Simulation summary

1. Li2Cr2O7 [C2/c], (011) surface, no spin: r2SCAN meta-GGA specific surface energy 0.23 J/m²
2. (111)-oriented Fe6SiB2 surface [Immm]: r2SCAN meta-GGA work function φ 4.86 eV
3. Fe4Ta4Si7 [I4/mmm]: r2SCAN meta-GGA bulk modulus 207 GPa
4. alpha-Pt2Si: GGA-PBEsol net magnetic moment μ 0.00 μB per atom
5. CdZnSn2As4 [I-4]: r²SCAN+rVV10 formation energy from the elements -0.21 eV per atom
6. hexagonal close-packed Ba: r2SCAN meta-GGA calculated bandgap 0.00 eV [expt.: Ba (Im-3m): band gap 0 eV (a metal, no gap)]
7. Sc6AsS5 [C2/m]: r2SCAN meta-GGA average volume per atom 18.2 A^3/atom
8. GaZnAgTe3 [C222_1]: G₀W₀@r²SCAN (with r²SCAN's spin-orbit coupling added) calculated lowest direct G₀W₀ quasiparticle gap including SOC 1.35 eV, lowest direct bandgap relative to the fundamental bandgap (one-shot GW with spin-orbit interaction) 0.00 eV
9. Ni3Fe2 [C2/m]: r²SCAN+rVV10 mass density 8.72 g/cc, E_hull (compound itself excluded from the hull) 42 meV/atom, E_coh 4.99 eV per atom, total DOS at the Fermi energy 0.66 per eV per atom
10. Mn4RuGe3 [P-31m]: r2SCAN meta-GGA bulk modulus 120 GPa
11. YLaO2 [R-3m]: r2SCAN meta-GGA shear elastic modulus 43 GPa, modulus of elasticity in tension 112 GPa
12. (100)-oriented antiperovskite InLa3O surface [Pm-3m]: r2SCAN meta-GGA specific surface energy 0.90 J/m²
13. Al2RhTc [Fm-3m]: r2SCAN meta-GGA bulk modulus 209 GPa
14. Zn2Fe3 [P-1]: r2SCAN meta-GGA (remark: 41% if the elements aren't told apart) percentage area of the main crystallographic form in the equilibrium habit 11 %
15. huntite-type LaFe3B4O12: r²SCAN+U average volume per atom 10.3 A^3/atom [expt.: volume 10.09 Å³/atom (diffraction)]
16. (001)-oriented Ni2ScSi2 surface [I4/mmm]: RPBE Ead of S using RPBE -2.49 eV